Computed values

Q: What does r²SCAN+U give for Sr2CeO4 in Pbam?
A: The net magnetization is 0.00 μ_B/atom.

Q: What does GGA-PBE give for sulvanite (Cu3VS4)?
A: The V/N is 20.0 Å³ per atom.
In the lab, it shows a volume of 19.59 Å³/atom (diffraction).

Task: estimate the r²SCAN result for Cr2OsN4 in Fd-3m.
Answer: volumetric mass density 8.08 g/cc, signed distance to the hull of all other phases (positive above) 313 meV/atom, crystal binding energy relative to isolated atoms 5.08 eV/atom and density of states at the Fermi level 0.50 per eV per atom

Q: What does r²SCAN+rVV10 give for Cs4CrSiP4 in P2/m?
A: The V/N is 33.0 Å³ per atom.